DFT results

Formula	Space group	System	Method	Remark	Result	measured
trigonal VHf<sub>5</sub>C<sub>4</sub>	P-3m1	-	DFT (PBEsol)	-	length of lattice vector a 3.205 Å; lattice parameter c 15.80 Å; calculated density 11.72 g/cm3; average nearest-neighbor distance 2.194 Å	-
Sn2GeSi	Pmm2	+1.5% biaxial strain in the (001) plane	GFN1-xTB (tight binding)	-	mean atomic volume 27.9 Å³ per atom	-
NiO	Fm-3m	+1% biaxial strain in the (001) plane	MACE-MPA-0 (machine-learned potential)	not the ground state	strain energy E<sub>s</sub> 2.284 meV per atom; average in-plane normal stress (+ tensile, − compressive) 3.763 GPa	-
rhombohedral Bi2Se3	R-3m	at 1.5 GPa	MACE-MPA-0+D3(BJ) (machine-learned potential)	-	mean atomic volume 27.4 Å³ per atom	Bi2Se3 (R-3m) at ambient pressure: volume 28.38 Å³/atom (diffraction)
PtVS<sub>2</sub>Se<sub>2</sub>	-	two-dimensional (2D) nanosheet	r2SCAN+rVV10	-	density of states within about 0.2 eV of the Fermi energy 0.339 states/eV per atom; spin polarisation near the Fermi level 76.43 %; highest spin magnetic moment among all atomic sites 1.347 μB	-
tetragonal NbGaPb<sub>2</sub>O<sub>6</sub>	P4/mmm	-	revPBE	doubtful: it includes the strain energy of another functional's geometry	E<sub>f</sub> -1.68 eV/atom	-
rhombohedral PbSi<sub>3</sub>C<sub>2</sub>Ge<sub>2</sub>	R3m	-	GFN1-xTB (tight binding)	-	calculated E<sub>gap</sub> 0.00 eV	-
monoclinic AlGa<sub>2</sub>PAs<sub>2</sub>	Cm	-	r2SCAN meta-GGA	doubtful	average electron effective mass 0.37 m_0	-
Sc5In2N7	Immm	-2.4% uniaxial strain along [100]	DFT (PBEsol)	-	mean atomic volume 11.4 Å³ per atom	-
tetragonal BiNi<sub>2</sub>Y<sub>5</sub>	I4/mcm	under biaxial strain of +2.4% in the (001) plane, other dimensions fixed	DFT (PBEsol)	-	strain energy E<sub>s</sub> 11.89 meV per atom; average in-plane normal stress (+ tensile, − compressive) 3.117 GPa	-
tetragonal ZnNi<sub>2</sub>Rb<sub>3</sub>F<sub>9</sub>	P4/mmm	-	PBE+U	-	highest spin magnetic moment among all atomic sites 1.850 μB	-
rhombohedral AlInPAs	R3m	-2% isotropic strain within the (0001) plane	DFT (PBEsol)	-	length of lattice vector a 3.993 Å; lattice parameter c 20.34 Å; calculated density 4.394 g/cm3; average nearest-neighbor distance 2.452 Å; shortest In nearest-neighbour distance 2.542 Å; longest In bond length in the first coordination shell 2.547 Å	-
tetragonal Al<sub>2</sub>Cd<sub>2</sub>Li	P4/nmm	-	DFT (PBEsol)	-	mean atomic volume 20.9 Å³ per atom	-
monoclinic AlGaInSb<sub>3</sub>	Cm	relaxed from Cm polymorph 1	RPBE	doubtful: it includes the strain energy of another functional's geometry	E<sub>f</sub> -0.16 eV/atom	-
tetragonal potassium hexachlorostannate	P4/mnc	+3% uniaxial strain parallel to [001]	r2SCAN meta-GGA	-	strain energy E<sub>s</sub> 0.957 meV per atom; applied uniaxial stress (σ > 0 for tension) 0.465 GPa	-
tetragonal SnZnS<sub>2</sub>	P4mm	-	rev-vdW-DF2	doubtful	lattice parameter c 3.860 Å	-